Calculated properties

monoclinic FLi2MnO2 in #9, (001) plane strained biaxially by +1% by PBEsol => length of lattice vector a 5.113 Å, cell length b 8.828 Å, unit-cell parameter c 5.043 Å, ρ 3.742 g/cm3, average nearest-neighbor distance 1.944 Å, shortest O nearest-neighbour distance 1.895 Å
RuCuAl12 in Amm2, at 5 GPa by PBEsol => length of lattice vector a 8.662 Å, cell length b 7.421 Å, unit-cell parameter c 6.503 Å, ρ 3.880 g/cm3, average nearest-neighbor distance 2.521 Å, shortest Ru nearest-neighbour distance 2.474 Å
bronze-phase titania, (100) plane strained biaxially by +0.75% by PBEsol => length of lattice vector a 12.11 Å, cell length b 3.762 Å, unit-cell parameter c 6.586 Å, ρ 3.705 g/cm3, average nearest-neighbor distance 1.857 Å, shortest Ti nearest-neighbour distance 1.771 Å [measured: TiO2 (C2/m): a = 12.179, b = 3.741, c = 6.525 Å (powder, diffraction, on the paper's own axes); unstrained TiO2 (TiO2(B), monoclinic, C2/m): density = 3.73 g/cm³]
Na3BrI2 in P-3m1, +2% biaxial strain in the (0001) plane by PBE => length of lattice vector a 4.585 Å, unit-cell parameter c 10.82 Å, ρ 3.395 g/cm3, average nearest-neighbor distance 3.181 Å, shortest I nearest-neighbour distance 3.251 Å, longest I–X distance (X = first-shell neighbor) 3.252 Å
FeTi2As2O10 in P21/c by PBE+U => length of lattice vector a 7.646 Å, cell length b 7.719 Å, unit-cell parameter c 7.606 Å, lattice angle β of the conventional cell 118.4 °
monoclinic PtS4W in #10, at 1 gigapascals by r2SCAN+rVV10 => length of lattice vector a 5.328 Å, cell length b 3.401 Å, unit-cell parameter c 6.182 Å, ρ 7.521 g/cm3, average nearest-neighbor distance 2.397 Å, shortest W nearest-neighbour distance 2.380 Å
monoclinic CrCu6Ta in #11 by PBE => length of lattice vector a 4.468 Å, cell length b 5.477 Å, unit-cell parameter c 8.609 Å, lattice angle β of the conventional cell 90.00 °
rhombohedral CoOPdS in #160, (11-20) plane strained biaxially by +1% by PBEsol => length of lattice vector a 3.031 Å, unit-cell parameter c 19.26 Å, ρ 7.010 g/cm3, average nearest-neighbor distance 2.026 Å, shortest O nearest-neighbour distance 1.994 Å, longest O–X distance (X = first-shell neighbor) 2.016 Å
rhombohedral Ga2NP in #160 by PBE => length of lattice vector a 3.563 Å, unit-cell parameter c 35.20 Å, ρ 4.749 g/cm3, average nearest-neighbor distance 2.103 Å
rhombohedral MgO2Zn in #160, (0001) plane strained biaxially by -1.6% by PBEsol => length of lattice vector a 3.183 Å, unit-cell parameter c 15.90 Å, ρ 4.347 g/cm3, average nearest-neighbor distance 1.957 Å, shortest O nearest-neighbour distance 1.948 Å, longest O–X distance (X = first-shell neighbor) 1.973 Å
monoclinic MoTe4W in #11, (001) plane strained biaxially by -0.8% by PBE+D3(BJ) => length of lattice vector a 6.250 Å, cell length b 3.454 Å, unit-cell parameter c 13.57 Å, ρ 8.979 g/cm3, average nearest-neighbor distance 2.735 Å, shortest Mo nearest-neighbour distance 2.700 Å
orthorhombic iron(II) selenide in #67, (001) plane strained biaxially by +0.5% by rev-vdW-DF2 => length of lattice vector a 5.112 Å, cell length b 5.205 Å, unit-cell parameter c 5.542 Å, ρ 6.072 g/cm3, average nearest-neighbor distance 2.331 Å, shortest Fe nearest-neighbour distance 2.331 Å [measured: FeSe (Cmme): a = 5.309, b = 5.331, c = 5.487 Å (50 K, neutron powder diffraction, on the paper's own axes); unstrained FeSe (P4/nmm): density = 6.7 g/cm³ (300 K)]
hexagonal Mo5N7W2 in #187, (0001) plane strained biaxially by +3% by r2SCAN => length of lattice vector a 2.952 Å, unit-cell parameter c 19.67 Å, ρ 10.58 g/cm3, average nearest-neighbor distance 2.194 Å, shortest N nearest-neighbour distance 2.177 Å, longest N–X distance (X = first-shell neighbor) 2.249 Å
monoclinic Al2AsSb in #8 by PBE => length of lattice vector a 21.98 Å, cell length b 4.230 Å, unit-cell parameter c 7.331 Å, ρ 3.890 g/cm3, average nearest-neighbor distance 2.540 Å
tetragonal AlCoLa2O6 in #123, at 4 gigapascals by PBE => length of lattice vector a 5.356 Å, unit-cell parameter c 3.793 Å, ρ 7.017 g/cm3, average nearest-neighbor distance 2.048 Å, ⟨d⟩ from the Co site to its 6 NNs 1.899 Å
tetragonal La2Mn2O3Se2 in #139, moments aligned ferromagnetically by PBE => length of lattice vector a 4.147 Å, unit-cell parameter c 19.11 Å, ρ 5.999 g/cm3, average nearest-neighbor distance 2.379 Å [measured: La2Mn2O3Se2 (I4/mmm): a = 4.127, c = 18.806 Å (single crystal, 100 K, single-crystal X-ray diffraction)]